Computed values

InSc2YN4 (I4/mmm); PET-OMAD-S (machine-learned potential); formation energy -1.4 eV/atom
FeGa3O6 (R3); SCAN; largest spin moment on one atom 4.125 μB
hexagonal perovskite cesium magnesium chloride; DFT-LDA; theoretical band gap 4.6 eV; vs experiment: band gap 8.5 eV
WC-type niobium nitride, vanadium on the Nb site, 1/18 substitution; SevenNet-0 (machine-learned potential); substitution energy 0.6 eV
RhLiF6 (R-3); GGA-PBE; lattice constant a 5.195 Å; lattice constant c 13.61 Å; vs experiment: a = 5.02, c = 13.559 Å (299 K, synchrotron powder XRD)
Ta4CN (P-3m1), S on the C site (SC), 1/4 substitution; vdW-DF-cx (remark: doubtful: it includes the strain energy of another functional's geometry); substitution energy 2.0 eV
SiGe (R-3m), (11-20)-oriented surface, 3.9 Å slab, dangling bonds saturated with H; HSE06@PBE; theoretical band gap 2.8 eV; vs experiment: Si0.5Ge0.5 (alloy, amorphous): optical gap 1.43 eV (film, hydrogenated a-Si,Ge:H, about 50 at.% Ge, magnetron sputtered, Tauc plot)
SnSi5C6 (P31m), Fe substituting for Si (site 2 of 2), 1 in 15; GGA-PBE (remark: doubtful); substitution energy 3.6 eV
Ge3SSeTe (Cm), (010) surface, 8.0 Å film; rev-vdW-DF2 (remark: doubtful: it includes the strain energy of another functional's geometry); surface energy 0.4 J/m2
NbWC2 (P-6m2), neutral W vacancy, 32-atom cell, from the pure elements; r²SCAN; formation energy 2.4 eV
SnHfS2Se2 (Pm); PBE+D3(BJ); mean spacing of the layers 5.931 Å
SeS11 (C2); PBE+D3(BJ) (remark: doubtful); lattice constant a 14.96 Å; lattice constant b 8.601 Å